Within PBEsol, In4AlGaN4Sb2 (P1) (remark: without LO-TO splitting) is found to have a top optical phonon of 698 cm⁻¹.
Within PBEsol, Zr4Si3Ge (Pm) is found to have an energy of formation of -0.99 eV per atom.
double perovskite Ba₂ScNbO₆ was studied in LDA, where its theoretical smallest direct gap equals 2.682 eV.
Within PET-OMAD-S (machine-learned potential), NbWSi2C4 (P3m1) is found to have a lowest optical phonon at the zone centre (negative if imaginary) of 80.12 cm⁻¹.
LiSnP (P6₃mc) was studied in PBEsol (remark: without LO-TO splitting), where its top optical phonon equals 302 cm⁻¹.
LaRhP (P-6m2) was studied in rev-vdW-DF2, where its density of states within about 0.2 eV of the Fermi level equals 0.680 states/eV per atom and its mean Fermi velocity equals 4.026 10⁵ m/s.
rocksalt HfC (Fm-3m) was studied in PBEsol+SOC, where its volume equals 12.2 Å³ per atom.
Heusler MnPd₂In (+1.5% biaxial strain parallel to (001)) was studied in WC, where its density of states within about 0.2 eV of the Fermi level equals 0.498 states/eV per atom, its mean Fermi velocity equals 6.809 10⁵ m/s, its spin polarisation near the Fermi level equals -24.09 % and its largest spin moment on one atom equals 3.973 μB. When unstrained MnPd2In (Fm-3m) is measured, the ordered moment is 4.3 μB (powder, for Mn, neutron diffraction).
Within HLE17, WMo₃S₈ (P-6m2) is found to have a theoretical band gap of 0.93 eV.
SrAg₂Zn (R3m) was studied in r2SCAN, where its energy of formation equals -0.19 eV per atom.
HfSSe (P-3m1) was studied in optB88-vdW (remark: doubtful: it includes the strain energy of another functional's geometry), where its energy of formation equals -1.63 eV per atom.
CaTaIr2Al (I-4m2) was studied in WC, where its volume equals 19.1 Å³ per atom.